DFT results

DFT-HSE06 predicts that AgHfTi (I4mm) has a density of states within about 0.2 eV of the Fermi level of 0.304 states/eV per atom and a mean Fermi velocity of 5.744 10⁵ m/s.

optB88-vdW predicts that Bi (I4/mmm) (remark: doubtful) has a volume of 32.3 Å³ per atom. In experiments on Bi (R-3m), the volume is 35.38 Å³/atom (diffraction).

rVV10 gives Nb2WReTe8 (Pmm2) a lowest optical phonon at the zone centre (negative if imaginary) of 21.96 cm⁻¹.

HISS predicts that rhombohedral dysprosium oxyfluoride has a calculated band gap of 0.00 eV.

PET-OMat-S (machine-learned potential) predicts that Y2NiGe3 (P6/mmm) has a bulk modulus of 90 GPa.

HSE12s predicts that CoIr$_2$W (Ama2) has a net magnetic moment of 0.49 μB per atom.

rVV10 gives C$_{20}$H$_{20}$AsF$_6$O$_4$S$_{12}$ (P$\bar{1}$) (at 1 GPa) a longest distance from H to its first shell of neighbours of 1.101 Å and a change in volume of -5.247 %.

HSEsol gives S$_4$Se$_4$TiZr$_3$ (P3m1) (+0.5% uniaxial strain along [1-100]) a calculated smallest direct gap of 0.965 eV.

DFT-r2SCAN gives chalcopyrite BeCN$_2$ a bulk modulus of 330 GPa.

DFT-r2SCAN predicts that D022 titanium trialuminide (I4/mmm) has a lowest optical phonon at the zone centre (negative if imaginary) of 206.0 cm⁻¹.

r²SCAN-L gives WRhCoCu (F-43m) a volume of 13.2 Å³ per atom.

DFT-PBEsol predicts that BTO (BaTiO$_3$) (P3m1) has a static dielectric constant of 33.1. In the lab, BaTiO3 (perovskite, P4mm) shows a static permittivity of 1700 (ceramic).

DFT-r2SCAN gives WNi3 (P63/mmc) a formation energy of 0.01 eV per atom.

vdW-DF-C09 gives S$_3$Se$_2$TeZr$_3$ (P3m1) (+1.6% biaxial strain in the (0001) plane) a density of states within about 0.2 eV of the Fermi level of 0.227 states/eV per atom.

revTPSS gives AlCuS$_2$ (R$\bar{3}$m) a mean electron effective mass of 0.39 electron masses. In experiments on AlCuS2 (I-42d), the electron mass is 0.12 m_e (single crystal, exciton reflectivity analysis).

SOGGA11 predicts that Co$_2$NbNi (P4/mmm) has a net magnetic moment of 0.17 μB per atom.

r²SCAN+D3(BJ) predicts that C$_4$H$_4$Br$_2$HgN$_2$ (C2/c) has a lattice constant a of 10.38 Å, a lattice constant b of 13.22 Å, a lattice constant c of 7.331 Å, a density of 3.966 g/cm³, a mean distance to the nearest neighbour of 1.483 Å and a β of the conventional cell of 132.8 °. Experiment gives it a = 10.178, b = 13.653, c = 7.438 Å (single crystal, single-crystal X-ray diffraction, on the paper's own axes).

HISS gives Hf2CoIn (P4/mmm) (spins alternating (001) planes) (remark: doubtful: it includes the strain energy of another functional's geometry) an energy relative to the ferromagnetic start of 1.08 meV per Co atom.

HSE06+D3(BJ) predicts that P2S2Se (R-3m) has a formation energy of 0.07 eV per atom.

DFT-PBEsol predicts that rutile-type ruthenium(IV) oxide (+4.5% shear strain between [110] and [001]) has a density of states within about 0.2 eV of the Fermi level of 0.588 states/eV per atom, an energy relative to the unstrained cell of 7.480 meV/atom and a shear stress of 5.183 GPa.

PBEsol+D3(BJ) gives neptunium monosulfide (NpS) (Pm$\bar{3}$m) a net magnetic moment of 2.20 μB per atom.

DFT-HSE06 predicts that BaKP (F$\bar{4}$3m) has a lattice constant a of 7.630 Å, a density of 3.101 g/cm³ and a mean distance to the nearest neighbour of 3.304 Å.

DFT-r2SCAN predicts that Mn$_3$Ta$_5$ (P4/mmm) (+0.75% uniaxial strain along [001]) has a density of states within about 0.2 eV of the Fermi level of 0.313 states/eV per atom, an energy relative to the unstrained cell of 0.810 meV/atom and a uniaxial stress, positive in tension of 2.382 GPa.

DFT-r2SCAN predicts that Ca$_2$Se$_3$ (P$\bar{1}$) has a shear modulus (Hill average) of 19.95 GPa, a Young's modulus (Hill average) of 52.47 GPa, a Poisson's ratio (Hill average) of 0.315, a longitudinal speed of sound in a polycrystal of 4.311 km/s and a transverse speed of sound in a polycrystal of 2.242 km/s.